Within DFT-r2SCAN, Ta4Ga2N (space group P4/mmm) is found to have a bulk modulus of 201 GPa.
scandium oxide (space group R-3c) was studied in DFT-r2SCAN, where its bulk modulus equals 189 GPa. When Sc2O3 (Ia-3) is measured, the bulk modulus is 189 GPa (powder, equation of state).
Ti5SnN2 (space group Cmmm) was studied in DFT-r2SCAN, where its bulk modulus equals 168 GPa.
Within DFT-r2SCAN, Ru3ZnGaAl (space group P4mm) is found to have a bulk modulus of 213 GPa.
Within DFT-r2SCAN, NiCuAl3 (space group P3m1) is found to have a bulk modulus of 132 GPa.
Within DFT-r2SCAN, Mn2Fe3Si (space group P4/nmm) is found to have a bulk modulus of 136 GPa.
TiNi4IrAl2 (space group I4/mmm) was studied in DFT-r2SCAN, where its bulk modulus equals 209 GPa.
LaRuSiF (space group P4/nmm) was studied in DFT-r2SCAN, where its bulk modulus equals 113 GPa.